Simulation summary

tetragonal LuGa₃Te₄ (I422)
functional: r2SCAN meta-GGA
volume: 26.5 Å³ per atom

cubic MgHgTe₂ (Fd-3m)
functional: r2SCAN+D3(BJ)
density of states within about 0.4 eV of the Fermi level: 0.409 states/eV per atom

rhombohedral KYS₂ (R-3m)
functional: GGA-PBEsol
volume: 25.0 Å³ per atom
experimental value: volume 25.54 Å³/atom (293 K, diffraction)

NaRb3H4 (Pmmm)
functional: GGA-PBE
remark: doubtful
hole mass (harmonic mean over directions): 0.878 m_e

monoclinic Ta₂Nb₂Si₃Ge (Pm), under biaxial strain of +1.5% in the (001) plane
functional: PET-OMat-S (machine-learned potential)
volume: 16.6 Å³ per atom

NiSnP2O8 (C2/m)
functional: PET-OMat-S (machine-learned potential)
volume: 11.7 Å³ per atom

rhombohedral KO₃Br (R3m), under biaxial strain of -1% in the (0001) plane
functional: HSE06@PBE
calculated smallest direct gap: 5.235 eV

trigonal InGaAl₂N₄ (P3m1)
functional: WC
calculated band gap: 1.24 eV

scheelite CaWO₄, under biaxial strain of -2% in the (001) plane
functional: GGA-PBE
strain normal to the (001) plane: 1.617 %

hexagonal Ga₂SeS (P-6m2), uniaxial strain ε = -1% along [1-100]
functional: optB88-vdW
hole mass (harmonic mean over directions): 0.292 m_e

monoclinic Hf₂ZrGeO₈ (P2/m), under biaxial strain of -1.5% in the (001) plane
functional: r2SCAN meta-GGA
volume: 11.6 Å³ per atom

tetragonal Ti₂W₂RuCu₃ (I4mm)
functional: MACE-MPA-0 (machine-learned potential)
lowest optical phonon at the zone centre (negative if imaginary): 42.76 cm⁻¹

tetragonal GeBiSbS₄ (I-4m2)
functional: vdW-DF-cx
volume: 24.0 Å³ per atom

orthorhombic Mn₂PbNb₂O₉ (Cmc2₁)
functional: r2SCAN meta-GGA
magnetic moment: 0.57 μB per atom

monoclinic AlGaHfMoO₈ (Cm), under biaxial strain of +2.4% in the (010) plane
functional: PET-MAD-S 1.6 (machine-learned potential)
volume: 12.7 Å³ per atom

tetragonal Sr₂HfRuO₆ (I4/m), uniaxial strain ε = +2.4% along [110]
functional: revPBE
density of states within about 0.2 eV of the Fermi level: 0.283 states/eV per atom
spin polarisation near the Fermi level: -98.52 %
largest spin moment on one atom: 1.348 μB